Calculated properties

hybrid DFT (HSE06) gives GeV2C2Sn (P3m1) (on the lattice of GeSi2C2Sn) (remark: doubtful: the cells may be in different spin or electronic states, so their differences needn't come from the stated change) a DOS within ~0.2 eV of EF of 0.432 states/eV per atom.
HSE06+BSE gives GeO2 (Pna2_1) a binding energy Eb of the lowest-energy direct exciton of 1.165 eV and a BSE refractive index at 589 nm of 1.756. In experiments on GeO2 (quartz, P3121), the refractive index is 1.735.
DFT-PBEsol predicts that cooperite (PtS) has a mean atomic volume of 18 Å^3/atom. When it is measured, the volume is 18.36 Å³/atom (diffraction).
PET-OMat-S (machine-learned potential) gives MoTiSi3C5 (P3m1) a lowest zone-center optical phonon frequency (negative if imaginary) of 77.43 cm⁻¹.
AM05 gives YTl2InCl6 (R3) an electron effective mass m* of 1.02 mₑ.
HSEsol+SOC predicts that HgAg2SiOTe3 (Cm) has a lowest zone-center optical phonon frequency (negative if imaginary) of 21.17 cm⁻¹.
SCAN predicts that scheelite-type BaWO4 (I41/a) (-1% biaxial strain in the (001) plane) has a calculated band gap of 5.2 eV.
MACE-MPA-0 (machine-learned potential) gives InP (+1.8% shear deformation between [001] and [110]) an E_strain of 1.047 meV per atom and a shear stress of 0.696 GPa.